formula, case, functional, remark, highest-frequency Γ mode without LO–TO splitting [cm^-1], experiment
rocksalt strontium oxide, +0.8% biaxial strain in the (001) plane, r2SCAN+D3(BJ)-ATM, without LO-TO splitting, 231, unstrained SrO (Fm-3m): highest zone-centre phonon = 224 cm⁻¹